Simulation summary

compound  symmetry  system  functional  remark  result  measured
monoclinic KAgSb₂S₄  No. 5  (100) face, 13.6-Å-thick slab  r²SCANh  -  VBM depth below vacuum 5.35 eV  -
Ir2Ni  P-3m1  -  PBE  -  lattice parameter a 2.700 Å; lattice parameter c 6.404 Å; volumetric mass density 18.20 g/cm^3; mean nearest-neighbour distance 2.599 Å; closest atom–atom distance 2.599 Å  -
tetragonal RuNi  No. 123  -  PBE  -  atomic volume 12.4 Å³ per atom  -
hexagonal ordered GaSe₀.₅S₀.₅  No. 187  substitutional chlorine impurity at the sulfur site, 1 out of 8  MACE-MPA-0 (machine-learned potential)  doubtful: it includes the strain energy of another functional's geometry  substitutional energy 0.26 eV  -
tetragonal Ba₂SrTi₃O₉  No. 99  substitutional niobium impurity at the titanium site (site 1 of 3), 1 out of 6  PBEsol  -  calculated widest gap in the density of states around EF 1.706 eV; calculated E_LUMO − E_HOMO 0.000 eV  -
TaWN2  Pmm2  neutral N vacancy (next to 4 Ta and 2 W), 32-atom cell  r2SCAN  -  density of states within about 0.4 eV of the Fermi energy 0.325 states/eV per atom  -
orthorhombic CaCl2  Pnnm  -  r2SCAN  -  atomic volume 28.1 Å³ per atom  volume 28.09 Å³/atom (diffraction)
orthorhombic Ga₂AlAs₃  No. 44  neutral arsenic on the gallium site, supercell of 30 atoms  r2SCAN  -  calculated widest gap in the density of states around EF 0.623 eV; calculated E_LUMO − E_HOMO 0.623 eV  -
tetragonal ordered Sn₀.₅Ge₀.₅Te  No. 123  (110) face, 12.2-Å-thick slab  LDA  doubtful: it includes the strain energy of another functional's geometry  surface energy γ 0.32 J/m^2  -
tetragonal ordered Sn₀.₅Si₀.₅C  No. 115  -  PBE  -  maximum zone-centre phonon frequency ω_max of the modelled cell 700.7 cm-1; formation energy referenced to the F4̄3m phases of SiC and SnC 105.3 meV/atom  -
ScBiO2S  Cmcm  -  WC  doubtful: it includes the strain energy of another functional's geometry  formation energy referenced to the I4/mmm phases of Bi₂O₂S and Sc₂O₂S 41.20 meV/atom  -
alpha-KHF2  I4/mcm  -  r2SCAN  -  calculated energy gap 7.93 eV  -
orthorhombic Cd₂ZnTe₃  No. 44  -  HSE06@PBE  -  calculated direct gap Eg,dir 1.511 eV  -
Zn2SSe  R3m  -  PBE  -  lattice parameter a 3.953 Å; lattice parameter c 19.39 Å  -
rock-salt PbSe  Fm-3m  -  r2SCAN  -  atomic volume 29.4 Å³ per atom  volume 28.45 Å³/atom (120 K, diffraction)
LuInAsCl  -  neutral As-on-In antisite in a sheet, 36-atom cell  PBE  doubtful  CBM depth below vacuum 3.26 eV  -